First-principles data

When orthorhombic magnesium ferrite [Imma] is calculated with HSE, the average volume per atom is 10 Å3/atom. When MgFe2O4 (P4122) is measured, the volume is 9.98 Å³/atom (diffraction).

When hexagonal ZnIn2GeO6 [P-6m2] is calculated with GGA-PBEsol, the average volume per atom is 12 Å3/atom.

We ran r²SCAN on hexagonal Bi2Si3O9 [P63/m] and found that its average volume per atom is 14 Å3/atom.

When tetragonal HfTiMoPd [P4mm] (+1.2% biaxial strain in the (001) plane) is calculated with SCAN, the average volume per atom is 17 Å3/atom.

When NiAs-type PtSn [P63/mmc] is calculated with r²SCAN, the average volume per atom is 20 Å3/atom. In experiments on it, the volume is 19.78 Å³/atom (diffraction).

When monoclinic La3Ru2Pb3 [C2/m] is calculated with GGA-PBEsol, the average volume per atom is 26 Å3/atom.

When tetragonal Y6Co4AgAu [I4/mmm] is calculated with r²SCAN (remark: doubtful), the average volume per atom is 21 Å3/atom.

We ran SevenNet-0 (machine-learned potential) on monoclinic digallium triselenide and found that its average volume per atom is 26 Å3/atom. Measurements on Ga2Se3 (Cc) find a volume of 24.56 Å³/atom (diffraction).

We ran rVV10 on hexagonal krypton [P63/mmc] and found that its average volume per atom is 42 Å3/atom.

When CoNi2Rh3Al6 [Pm] is calculated with r²SCAN, the average volume per atom is 13 Å3/atom.

We ran r²SCAN on hexagonal Ti3Sn (+0.75% uniaxial strain along [0001]) and found that its average volume per atom is 18 Å3/atom.

We ran SevenNet-0 (machine-learned potential) on B2 RhIn (+1% biaxial strain in the (110) plane) and found that its average volume per atom is 17 Å3/atom. In experiments on unstrained RhIn (Pm-3m), the volume is 16.32 Å³/atom (diffraction).

When Cs4RbKBi2 [P-6] is calculated with GGA-PBEsol, the average volume per atom is 52 Å3/atom.

We ran rVV10 on orthorhombic C5H5BrClN [Pca21] (at 1 GPa) and found that its average volume per atom is 12 Å3/atom. As measured, C5H5BrClN (Pca21) at ambient pressure has a volume of 12.89 Å³/atom (297 K, diffraction).

When cubic Tb3Ga5O12 [Ia-3d] is calculated with GGA-PBEsol, the average volume per atom is 12 Å3/atom.

When tetragonal ordered Mg0.125Cd0.75Zn0.125S [P-42m] (at 4 GPa) is calculated with PET-OMat-S (machine-learned potential), the average volume per atom is 23 Å3/atom.